* tetragonal KGaF₄ (space group I4̄m2), (100)-oriented surface, 14.9 Å film: LAK (remark: doubtful: the result may owe much to the strain of another method's geometry) calculated lowest direct bandgap 5.487 eV
* tetragonal Ba₂HfZrO₆ (space group P4/mmm), neutral antisite Hf on the Ba sublattice, 30-atom cell: DFT-PBEsol average displacement of first-nearest-neighbor atoms away from the defect site -0.010 angstrom, max. displacement of host atoms 0.367 angstrom
* B1 InN, (001)-oriented surface, 9.3 Å film: DFT-PBE (remark: doubtful: it includes the strain energy of another functional's geometry) surface formation energy 0.67 J/m2
* HCdOCl (space group P63mc): DFT-PBEsol volume 14.8 Å^3/atom [experimental value: volume = 14.87 Å³/atom (diffraction)]
* monoclinic Zn₂SnSiN₄ (space group Pc): DFT-PBEsol ε(0) 11.0
* rhombohedral Co₄SiGe₃ (space group R3): DFT-PBE bulk modulus B0 168 GPa
* Mg4SnSi (space group P4/mmm): MACE-MPA-0 (machine-learned potential) volume 23.7 Å^3/atom
* rhombohedral Ti₃InO₆ (space group R3): RPBE magnetization M 0.30 Bohr magnetons per atom